Crystal  Symmetry  System  Theory  Volume [Å³ per atom]  expt.
arsenopyrite-type FeAsSe  -  -  PET-OMat-S (machine-learned potential)  16  -
CdAg<sub>2</sub>SiSe<sub>2</sub>Te<sub>2</sub>  Fmm2, no. 42  -1% (001) biaxial strain  PET-OMAD-S (machine-learned potential)  28  -
SnNi<sub>7</sub>  Fm-3m, no. 225  -  GGA-PBEsol  11  -
Sn<sub>2</sub>Pt  I4/mcm, no. 140  -  GGA-PBEsol  21  Sn2Pt (Fm-3m): volume = 22.25 Å³/atom (diffraction)
GaCuS<sub>2</sub>  Ima2, no. 46  -  GGA-PBEsol  19  GaCuS2 (I-42d): volume = 18.75 Å³/atom (diffraction)
Mo<sub>2</sub>Ti<sub>2</sub>C<sub>3</sub>  R-3m, no. 166  -  r²SCAN  11  -
NiRu<sub>2</sub>Mo  P4/mmm, no. 123  [100] axis strained uniaxially by +0.8%  GGA-PBEsol  13  -
PdCo<sub>2</sub>Pt  P3m1, no. 156  -  r²SCAN  13  -